When La4SnPbO10 [P2/m] (+1.5% uniaxial strain along [010]) is calculated with HSE06, the lattice constant a is 6.558 Å, the lattice constant b is 3.467 Å, the lattice constant c is 9.736 Å, the density is 7.815 g/cm³, the mean distance to the nearest neighbour is 2.240 Å and the shortest distance from Sn to its first shell of neighbours is 2.049 Å.

We ran r2SCAN on YCuO3 [R-3c, rhombohedral] and found that its lattice constant a is 5.417 Å, its lattice constant c is 12.53 Å, its density is 6.274 g/cm³, its mean distance to the nearest neighbour is 1.998 Å, its shortest distance from O to its first shell of neighbours is 1.937 Å and its longest distance from O to its first shell of neighbours is 1.937 Å.

When Zr3In2 [R-3m] (at 2 GPa) is calculated with r2SCAN, the lattice constant a is 4.979 Å, the lattice constant c is 15.41 Å, the density is 7.579 g/cm³, the mean distance to the nearest neighbour is 2.963 Å and the mean distance from the Zr site to its 14 nearest neighbours is 3.262 Å.

Measurements on Sr2CuTeO6 (I4/m) find a = 5.432, c = 8.467 Å (powder XRD). When double perovskite Sr2CuTeO6 is calculated with r2SCAN, the lattice constant a is 5.424 Å, the lattice constant c is 8.547 Å, the density is 6.108 g/cm³ and the mean distance to the nearest neighbour is 2.072 Å.

When Ag4CdHgSn2S4Se4 [P1, triclinic] (3 GPa) is calculated with HSE06, the lattice constant a is 7.258 Å, the lattice constant b is 7.293 Å, the lattice constant c is 8.169 Å, the density is 5.896 g/cm³, the mean distance to the nearest neighbour is 2.469 Å and the shortest distance from Sn to its first shell of neighbours is 2.394 Å.

We ran r2SCAN on Ta4Au [Fmmm, orthorhombic] and found that its lattice constant a is 3.445 Å, its lattice constant b is 4.569 Å, its lattice constant c is 22.72 Å, its density is 17.10 g/cm³ and its mean distance to the nearest neighbour is 2.833 Å.

When Mg2HfAu2Ga2 [R-3m] is calculated with r2SCAN, the lattice constant a is 4.364 Å, the lattice constant c is 23.55 Å, the density is 9.752 g/cm³ and the mean distance to the nearest neighbour is 2.681 Å.

We ran PBEsol on TiFe6Ge4Si2 [P6/mmm, hexagonal] (+1.5% axial strain in the [1-100] direction) (remark: doubtful) and found that its lattice constant a is 4.929 Å, its lattice constant c is 7.766 Å, its density is 7.485 g/cm³, its mean distance to the nearest neighbour is 2.415 Å, its shortest distance from Si to its first shell of neighbours is 2.350 Å and its longest distance from Si to its first shell of neighbours is 2.359 Å.

We ran PBEsol on In4SeS [R-3m, rhombohedral] and found that its lattice constant a is 3.934 Å, its lattice constant c is 68.08 Å, its density is 6.225 g/cm³ and its mean distance to the nearest neighbour is 2.837 Å.

When MnGa2Al6 [P-62m] is calculated with r2SCAN, the lattice constant a is 7.114 Å, the lattice constant c is 3.159 Å, the density is 4.273 g/cm³, the mean distance to the nearest neighbour is 2.529 Å, the shortest distance from Ga to its first shell of neighbours is 2.664 Å and the longest distance from Ga to its first shell of neighbours is 2.777 Å.

When CoPtPdSi3 [P4mm, tetragonal] (10 GPa) is calculated with r2SCAN, the lattice constant a is 2.847 Å, the lattice constant c is 9.102 Å, the density is 10.01 g/cm³, the mean distance to the nearest neighbour is 2.482 Å, the shortest distance from Co to its first shell of neighbours is 2.367 Å and the longest distance from Co to its first shell of neighbours is 2.378 Å.

In the lab, GaP (F-43m) shows a density of 4.13 g/cm³ (theoretical density). In the lab, GaP (P63mc) shows a = 3.839, c = 6.34 Å (nanostructure, powder X-ray diffraction). When wurtzite GaP is calculated with HSE06, the lattice constant a is 3.848 Å, the lattice constant c is 6.340 Å, the density is 4.113 g/cm³, the mean distance to the nearest neighbour is 2.361 Å, the shortest distance from P to its first shell of neighbours is 2.361 Å and the longest distance from P to its first shell of neighbours is 2.372 Å.

We ran r2SCAN on TaTiPtAl3 [P63mc, hexagonal] and found that its lattice constant a is 5.154 Å, its lattice constant c is 8.042 Å, its density is 9.061 g/cm³ and its mean distance to the nearest neighbour is 2.634 Å.

As measured, C6H14Fe2N4O4S2 (P-1) has a = 5.002, b = 7.956, c = 9.471 Å (single crystal, single-crystal X-ray diffraction, on the paper's own axes). When C6H14Fe2N4O4S2 [P-1] is calculated with HSE06+D3, the lattice constant a is 5.075 Å, the lattice constant b is 7.746 Å, the lattice constant c is 9.300 Å, the density is 1.825 g/cm³ and the mean distance to the nearest neighbour is 1.188 Å.

We ran r2SCAN+D3(BJ) on HfZrTaS6 [P3m1, trigonal] (2 GPa) and found that its lattice constant a is 3.523 Å, its lattice constant c is 17.04 Å, its density is 5.829 g/cm³, its mean distance to the nearest neighbour is 2.510 Å, its shortest distance from Hf to its first shell of neighbours is 2.507 Å and its longest distance from Hf to its first shell of neighbours is 2.510 Å.

When CuGa4AlTe8 [P-42m] (+3% uniaxial strain along [001]) is calculated with HSE06, the lattice constant a is 5.905 Å, the lattice constant c is 12.40 Å, the density is 5.338 g/cm³, the mean distance to the nearest neighbour is 2.623 Å, the shortest distance from Al to its first shell of neighbours is 2.647 Å and the longest distance from Al to its first shell of neighbours is 2.647 Å.